First-principles data

Formula  Symmetry  System  Functional  Result  lab value
ScRuGe$_{2}$  Pbam  -  r2SCAN meta-GGA  net magnetization 0.0 μB per atom  -
cubic calcium stannate  -  nonmagnetic calculation  r2SCAN meta-GGA  average volume per atom 13 Å3/atom  CaSnO3 (Pm-3m): volume = 10.97 Å³/atom (diffraction)